PET-OMAD-S (machine-learned potential) gives orthorhombic Al₂GaP₃ in C222, #21 an orientation-averaged phonon thermal conductivity at 300 K of 30.82 W m⁻¹ K⁻¹ and a directionally averaged lattice thermal conductivity at 300 K without isotope scattering of 31.34 W m⁻¹ K⁻¹.
PET-OMat-S+D3(BJ) (machine-learned potential) gives trigonal AlGa₅As₆ in P31m, #157 an orientation-averaged phonon thermal conductivity at 300 K of 25.17 W m⁻¹ K⁻¹, a lattice thermal conductivity perpendicular to the c axis at 300 K of 24.62 W m⁻¹ K⁻¹, a lattice thermal conductivity in the c direction at 300 K of 26.25 W m⁻¹ K⁻¹ and a directionally averaged lattice thermal conductivity at 300 K without isotope scattering of 25.52 W m⁻¹ K⁻¹.
Measurements on SiC (F-43m) find a thermal conductivity of 490 W/(m K) (β (3C), single crystal, 300 K). r2SCAN meta-GGA predicts that 3C-SiC in F-43m has an orientation-averaged phonon thermal conductivity at 300 K of 487.0 W m⁻¹ K⁻¹ and a directionally averaged lattice thermal conductivity at 300 K without isotope scattering of 567.5 W m⁻¹ K⁻¹.
PET-MAD-S 1.6+D3(BJ) (machine-learned potential) gives tetragonal ordered Mg₀.₅Zn₀.₅SiP₂ in I4̄, #82 an orientation-averaged phonon thermal conductivity at 300 K of 19.75 W m⁻¹ K⁻¹, a lattice thermal conductivity perpendicular to the c axis at 300 K of 19.95 W m⁻¹ K⁻¹, a lattice thermal conductivity in the c direction at 300 K of 19.36 W m⁻¹ K⁻¹ and a directionally averaged lattice thermal conductivity at 300 K without isotope scattering of 20.45 W m⁻¹ K⁻¹.
PET-OMAD-S (machine-learned potential) gives trigonal Ga₃P₂Sb in P3m1, #156 an orientation-averaged phonon thermal conductivity at 300 K of 17.14 W m⁻¹ K⁻¹, a lattice thermal conductivity perpendicular to the c axis at 300 K of 19.83 W m⁻¹ K⁻¹, a lattice thermal conductivity in the c direction at 300 K of 11.75 W m⁻¹ K⁻¹ and a directionally averaged lattice thermal conductivity at 300 K without isotope scattering of 17.57 W m⁻¹ K⁻¹.
PET-OMAD-S+D3(BJ) (machine-learned potential) predicts that tetragonal ordered BeS₀.₅Se₀.₅ in P4̄m2, #115 (-1% biaxial strain parallel to (100)) has an orientation-averaged phonon thermal conductivity at 300 K of 113.9 W m⁻¹ K⁻¹, a lattice thermal conductivity perpendicular to the c axis at 300 K of 129.5 W m⁻¹ K⁻¹, a lattice thermal conductivity in the c direction at 300 K of 82.79 W m⁻¹ K⁻¹ and a directionally averaged lattice thermal conductivity at 300 K without isotope scattering of 157.9 W m⁻¹ K⁻¹.
PET-MAD-S 1.6+D3(BJ) (machine-learned potential) predicts that cubic ordered GaP₀.₈₇₅As₀.₁₂₅ in F4̄3m, #216 has an orientation-averaged phonon thermal conductivity at 300 K of 48.02 W m⁻¹ K⁻¹ and a directionally averaged lattice thermal conductivity at 300 K without isotope scattering of 50.16 W m⁻¹ K⁻¹.
PET-OMat-S (machine-learned potential) gives tetragonal ordered In₀.₇₅Ga₀.₂₅N in P4̄m2, #115 an orientation-averaged phonon thermal conductivity at 300 K of 58.42 W m⁻¹ K⁻¹, a lattice thermal conductivity perpendicular to the c axis at 300 K of 62.78 W m⁻¹ K⁻¹, a lattice thermal conductivity in the c direction at 300 K of 49.71 W m⁻¹ K⁻¹ and a directionally averaged lattice thermal conductivity at 300 K without isotope scattering of 60.12 W m⁻¹ K⁻¹.
In experiments on BN (P63/mmc), the thermal conductivity is 60 W/(m K) (hexagonal, ceramic), the thermal conductivity is 390 W/(m K) (polycrystal, in the basal plane, 295 K, steady state) and the thermal conductivity is 2.9 W/(m K) (hexagonal (α-BN), along c). rev-vdW-DF2 gives h-boron nitride (remark: doubtful: two programs disagree under rev-vdW-DF2) an orientation-averaged phonon thermal conductivity at 300 K of 208.9 W m⁻¹ K⁻¹, a lattice thermal conductivity perpendicular to the c axis at 300 K of 310.7 W m⁻¹ K⁻¹, a lattice thermal conductivity in the c direction at 300 K of 5.408 W m⁻¹ K⁻¹ and a directionally averaged lattice thermal conductivity at 300 K without isotope scattering of 259.3 W m⁻¹ K⁻¹.
When GeO2 (P42/mnm) is measured, the thermal conductivity is 52.9 W/(m K) (film, 1100 nm, along c, 300 K, time-domain thermoreflectance). r2SCAN meta-GGA predicts that α-cristobalite germanium dioxide (remark: doubtful) has an orientation-averaged phonon thermal conductivity at 300 K of 6.985 W m⁻¹ K⁻¹, a lattice thermal conductivity in the c direction at 300 K of 9.233 W m⁻¹ K⁻¹ and a directionally averaged lattice thermal conductivity at 300 K without isotope scattering of 7.042 W m⁻¹ K⁻¹.
r2SCAN meta-GGA predicts that tetragonal B₃N₂P in I4̄m2, #119 (-1.5% biaxial strain parallel to (110)) (remark: doubtful) has an orientation-averaged phonon thermal conductivity at 300 K of 207.2 W m⁻¹ K⁻¹, a lattice thermal conductivity perpendicular to the c axis at 300 K of 230.4 W m⁻¹ K⁻¹ and a directionally averaged lattice thermal conductivity at 300 K without isotope scattering of 230.5 W m⁻¹ K⁻¹.
DFT (PBEsol) gives MgZnO2 in Cmmm (at 4.5 GPa) an orientation-averaged phonon thermal conductivity at 300 K of 23.01 W m⁻¹ K⁻¹ and a directionally averaged lattice thermal conductivity at 300 K without isotope scattering of 24.37 W m⁻¹ K⁻¹.